PET-OMat-S (machine-learned potential) run on ordered GaP0.25As0.75 [R3m, rhombohedral], +1% biaxial strain in the (0001) plane finished: volume = 23.4 Å³ per atom
PET-MAD-S 1.6 (machine-learned potential) run on Cs2AuSbI6 [P4/mmm] finished: volume = 43.3 Å³ per atom
PET-OMAD-S (machine-learned potential) run on Cd3ZnS4 [P3m1], -1.2% biaxial strain in the (0001) plane finished: volume = 23.0 Å³ per atom
PET-OMAD-S (machine-learned potential) run on SnSi3C4 [P3m1], -3% biaxial strain in the (0001) plane finished: volume = 11.1 Å³ per atom
DFT-PBE run on PdNiGe2 [Pmn21, orthorhombic] finished: volume = 15.2 Å³ per atom
PET-OMat-S (machine-learned potential) run on MgSnO2 [P21/m, monoclinic] finished: volume = 17.0 Å³ per atom
DFT (LDA) run on Ga2Al3PSb4 [R3m] finished: volume = 26.7 Å³ per atom
DFT-PBEsol run on rock-salt lanthanum arsenide [Fm-3m, cubic], +1% uniaxial strain along [110] finished: volume = 28.6 Å³ per atom; vs experimental value: unstrained LaAs (Fm-3m): volume = 28.72 Å³/atom (diffraction)
DFT-PBEsol run on SrCdF4 [P4/mmm, tetragonal] finished: volume = 14.4 Å³ per atom
PET-OMat-S (machine-learned potential) run on Ni3Al2 [P4/mmm, tetragonal], +2.25% biaxial strain in the (001) plane finished: volume = 11.9 Å³ per atom
DFT-PBEsol run on Zr2CN [P4/mmm, tetragonal], -1.5% biaxial strain in the (100) plane finished: volume = 12.0 Å³ per atom
DFT-PBEsol run on NaMgAs [P4/nmm], -0.5% uniaxial strain along [100] finished: volume = 22.6 Å³ per atom; vs experimental value: unstrained NaMgAs (P4/nmm): volume = 23.18 Å³/atom (diffraction)